According to r2SCAN+rVV10, the (001) surface of VSi2O6 (space group C2/c) (5.0 Å film) has a magnetization M of 0.11 μB per atom.

At the r2SCAN+rVV10 level, the (001) surface of Ni5Si (space group Pmmn) (9.8 Å film) shows a magnetization M of 0.33 μB per atom.

According to DFT-PBEsol, SmCuSb$_{2}$ (space group P4/nmm) has a magnetization M of 1.39 μB per atom.

At the DFT-PBEsol level, the (100) surface of Ru3Co3Ni2Al4 (space group P2/m) (6.1 Å film) shows a magnetization M of 0.37 μB per atom.

According to DFT (LDA), Fe3Ga2 (space group R-3m) has a magnetization M of 1.16 μB per atom.

According to HSEsol, a (110) slab of Pt$_{4}$NiAu (space group P4/mmm) (7.8 Å film) has a magnetization M of 0.34 μB per atom.

According to DFT-r2SCAN, a (10$\bar{1}$0) slab of Nb$_{2}$CoAl$_{3}$ (space group P6$_{3}$/mmc) (4.4 Å film) has a magnetization M of 0.14 μB per atom.

According to HSE12s, a (110) slab of HfZr$_{3}$VN$_{5}$ (space group I4mm) (4.5 Å film) (remark: not the ground state) has a magnetization M of 0.27 μB per atom.

According to MS0, a (100) slab of Co$_{2}$Cu$_{5}$ (space group Immm) (3.7 Å film) has a magnetization M of 0.56 μB per atom.

According to DFT-r2SCAN, the (001) surface of NaVF4 (space group P21/c) (11.0 Å film) has a magnetization M of 0.33 μB per atom.

According to DFT-PBEsol, Ta$_{8}$VCr$_{3}$Fe$_{4}$ (space group P4/mmm) (remark: doubtful) has a magnetization M of 0.03 μB per atom.

At the HSEsol level, Ni3Pt5Pd6Al2 (space group C2) (remark: doubtful) shows a magnetization M of 0.31 μB per atom.

At the DFT-PBEsol level, a (001) slab of Pt$_{5}$NiCu$_{6}$ (space group Immm) (11.4 Å film) shows a magnetization M of 0.06 μB per atom.

According to DFT-PBEsol, a (110) slab of Co$_{3}$Pt$_{4}$Cu (space group P4/mmm) (7.6 Å film) has a magnetization M of 0.92 μB per atom.

At the PBEsol+U+SOC level, GdTiO$_{3}$ (space group Pnma) shows a magnetization M of 1.40 μB per atom. As measured, it has a saturation moment per atom of 1.2 μB (single crystal, magnetometry).

At the mBEEF level, PuRu2Si2 (space group I4/mmm) shows a magnetization M of 1.06 μB per atom.

According to DFT (LDA), a (110) slab of MnBiO$_{4}$ (space group I4$_{1}$/amd) (5.1 Å film) has a magnetization M of 0.33 μB per atom.

At the BLYP level, the (11-20) surface of KRhF6 (space group R-3m) (3.8 Å film) shows a magnetization M of 0.25 μB per atom.

At the DFT (LDA) level, CoPt$_{2}$ (space group Cmcm) shows a magnetization M of 0.79 μB per atom.

At the DFT-HSE06 level, Fe$_{3}$Ni (space group Fm$\bar{3}$m) shows a magnetization M of 2.47 μB per atom.

At the HSE12s level, the (010) surface of FeIr5 (space group Cm) (4.1 Å film) shows a magnetization M of 0.62 μB per atom.

At the DFT-PBEsol level, FeCu$_{2}$Co$_{2}$Pt$_{4}$ (space group Cm) shows a magnetization M of 0.86 μB per atom.

According to DFT-HSE06, NpH$_{2}$ (space group Fm$\bar{3}$m) (remark: not the ground state) has a magnetization M of 1.15 μB per atom.

At the DFT-PBEsol level, a (11$\bar{2}$0) slab of CoCuSn$_{2}$ (space group P$\bar{6}$m2) (10.0 Å film) shows a magnetization M of 0.05 μB per atom.

At the DFT (LDA) level, a (110) slab of CoNi$_{2}$Cu (space group P4/mmm) (3.5 Å film) shows a magnetization M of 0.76 μB per atom.

At the HSE03 level, UAu$_{2}$Al$_{2}$ (space group Cmme) (remark: not the ground state) shows a magnetization M of 0.63 μB per atom.

At the DFT-PBEsol level, Ni$_{8}$Cu (space group I4/mmm) shows a magnetization M of 0.51 μB per atom.

According to DFT-r2SCAN, a (10$\bar{1}$0) slab of CuAuO$_{2}$ (space group P6$_{3}$/mmc) (7.7 Å film) has a magnetization M of 0.00 μB per atom.

At the DFT-PBEsol level, a (010) thin film of Co$_{5}$NiGa$_{6}$ (about 12 Å thick ({110} on the underlying cubic axes)) shows a magnetization M of 0.00 μB per atom.

At the DFT-PBEsol level, a (110) film of Co2Pt2NiAl (about 8 Å thick, with Ti for the outermost Al) shows a magnetization M of 0.50 μB per atom.

According to DFT (LDA), a (100) slab of CaMnIrGe$_{2}$ (space group I$\bar{4}$m2) (4.0 Å film) has a magnetization M of 0.76 μB per atom.

At the MVS level, YVGe (space group P4/nmm) shows a magnetization M of 0.00 μB per atom.